Q: What does r2SCAN give for Cs₂ScAgH₆ (Fm3̄m)?
A: The atomic volume is 16.5 Å3/atom.

Task: estimate the PBEsol result for W₂CrMn (Fm3̄m) (at the lattice parameters of V₂CrMn).
Answer: net spin moment 0.00 μB per atom

Q: What does BEEF-vdW give for Al₂In₄N₃As₃ (Amm2)?
A: The N(E) within ~0.4 eV of E_F is 0.203 states/eV per atom.

Q: What does r2SCAN+SOC give for Sc₃Pd₂Zn₃Ga (P6̄)?
A: The atomic volume is 17.2 Å3/atom.

Q: What does HSEsol give for Lu₃AlTe₆ (R3̄)?
A: The calculated bandgap energy is 0.99 eV.

Task: estimate the r2SCAN result for HfTiIr₄Zn₂ (P4/mmm) (P4/mmm ordering, 33% unlike pairs).
Answer: N(E) within ~0.4 eV of E_F 0.314 states/eV per atom and relative energy vs. the P4/mmm ordering with 100% heteroatomic pairs 46.09 meV atom⁻¹

Task: estimate the LDA result for Pb₄Zn₂Se₃Te₃ (C2/m) (remark: doubtful).
Answer: reciprocal of the direction-averaged inverse hole effective mass 0.227 m0

Q: What does PBEsol give for MgY2Ag (I-4m2)?
A: The atomic volume is 24.7 Å3/atom.

Q: What does r2SCAN+SOC give for Ti4VIn3 (I4/mmm) (+3% uniaxial strain along [100], other dimensions held)?
A: The calculated bandgap energy is 0.00 eV.

Q: What does PBEsol give for Hf₅Ru₃ (P4/mmm)?
A: The N(E) within ~0.2 eV of E_F is 0.679 states/eV per atom, the G_H is 87.17 GPa, the modulus of elasticity (Hill average) is 224.3 GPa, the c11 is 331.5 GPa, the c12 is 104.4 GPa and the c13 is 112.8 GPa.

Q: What does PET-MAD-S 1.6 (machine-learned potential) give for MgScPt2Ga2 (P-3m1)?
A: The atomic volume is 16.6 Å3/atom.

Q: What does rSCAN give for Sc₃Ga₂Al₃N₈ (Cmm2)?
A: The calculated bandgap energy is 3.09 eV.

Task: estimate the PBEsol result for Pb₃CdSe₄ (P4/mmm).
Answer: c44 16.19 GPa, Poisson's ratio ν_H in the Hill approximation 0.281, longitudinal sound speed in the polycrystalline material 3.382 km/s, transverse sound velocity v_t of the polycrystalline aggregate 1.865 km/s and Debye temperature from elastic constants 206.1 K

Task: estimate the r2SCAN result for Ag₂InAsS₄ (Aem2) (remark: doubtful).
Answer: CBM effective mass 0.72 m0

Q: What does r2SCAN give for La₂In₂Ge₂O (I4/mmm)?
A: The N(E) within ~0.2 eV of E_F is 0.496 states/eV per atom, the G_H is 35.70 GPa, the modulus of elasticity (Hill average) is 90.56 GPa, the c11 is 113.8 GPa, the c12 is 44.16 GPa and the c13 is 29.66 GPa.

Task: estimate the r2SCAN+D3(BJ) result for C₁₄H₈CuAs₆O₂ (P1̄) (under 3 GPa pressure).
Answer: calculated bandgap energy 0.00 eV

When MgGeO3 (Pbca) is measured, the optical gap is 5.68 eV (polycrystal, 295 K, diffuse reflectance).
Q: What does PBEsol give for MgGeO3 (R32)?
A: The calculated smallest valence-to-conduction band gap at the same k-point is 3.088 eV.

Q: What does PBEsol give for Ba₂Mg₅Si₃ (P4mm)?
A: The atomic volume is 24.9 Å3/atom.

Task: estimate the GFN1-xTB (tight binding) result for Pb₄SnSe₂Te₃ (R3m) (under 4 GPa pressure).
Answer: atomic volume 26.4 Å3/atom

Task: estimate the MACE-MPA-0 (machine-learned potential) result for LiHfIrGe (F4̄3m) (remark: without LO-TO splitting).
Answer: top zone-centre optical mode 415 cm-1

Q: What does SCAN give for IrPt₃Cu₂Al₃ (Pmm2)?
A: The N(E) within ~0.2 eV of E_F is 0.425 states/eV per atom.

Q: What does PBEsol give for Ti₃Co₂Cu₂ (I4/mmm) (under 3 GPa pressure)?
A: The relative volume change is -1.785 %.

Task: estimate the HSE06 result for AuAgCl₆ (P312).
Answer: a-axis length 6.248 Å, unit-cell parameter c 5.897 Å, mass density 4.310 g/cc, average distance from each atom to its closest neighbor 2.386 Å, shortest center-to-vertex distance in the Ag coordination polyhedron 2.728 Å and longest center-to-vertex distance in the Ag coordination polyhedron 2.728 Å

Task: estimate the r2SCAN result for Cu2SiSe3 (Cc) (-0.8% biaxial strain in the (010) plane).
Answer: CBM effective mass 0.12 m0

Q: What does MACE-MPA-0 (machine-learned potential) give for In₆Al₂O (Fm3̄m)?
A: The atomic volume is 23.5 Å3/atom.

Task: estimate the PBEsol result for VMoMnGe (F4̄3m) (remark: not the ground state).
Answer: N(E) within ~0.2 eV of E_F 0.888 states/eV per atom, average v_F 2.750 10⁵ m/s, spin polarisation near the Fermi level 0.00 % and maximum site-projected spin moment 0.658 μ_B

Q: What does PBEsol give for Fe₉O₁₀ (P1̄) (remark: not the ground state)?
A: The net spin moment is 1.99 μB per atom.

Q: What does N12 give for Ca₂FeRh₃ (R3̄m) (remark: not the ground state)?
A: The N(E) within ~0.4 eV of E_F is 1.072 states/eV per atom and the maximum site-projected spin moment is 2.507 μ_B.

Q: What does vdW-DF3-opt2 give for Zr₆PdSe₂ (P6̄2m) (under 10 GPa pressure)?
A: The calculated bandgap energy is 0.00 eV.

In the lab, Bi2Te3 (R-3m) shows a refractive index of 9.2.
Q: What does r2SCAN give for dibismuth tritelluride (P2₁/m)?
A: The photon energy at which the absorption coefficient reaches 10 μm⁻¹ is 1.409 eV, the reflectance R at λ = 589 nm is 57.67 %, the imaginary part of the refractive index at 589 nm is 2.957, the n(193 nm) is 1.146 and the imaginary part of the refractive index at 193 nm is 1.103.

When CB4Cl6O (R3m) at ambient pressure is measured, the volume is 22.69 Å³/atom (292 K, diffraction).
Task: estimate the LDA result for CB₄Cl₆O (R3m) (under 2 GPa pressure).
Answer: atomic volume 17.5 Å3/atom

In the lab, unstrained Ni (Fm-3m) shows an ordered moment of 0.6 μB (for Ni, reduced to saturation at 0 K).
Q: What does OFR2 give for nickel (+0.5% biaxial strain parallel to (110))?
A: The N(E) within ~0.2 eV of E_F is 1.486 states/eV per atom, the average v_F is 3.026 10⁵ m/s, the spin polarisation near the Fermi level is -78.28 %, the maximum site-projected spin moment is 0.681 μ_B, the E_strain is 0.597 meV atom⁻¹ and the mean in-plane stress (negative in compression) is 2.141 GPa.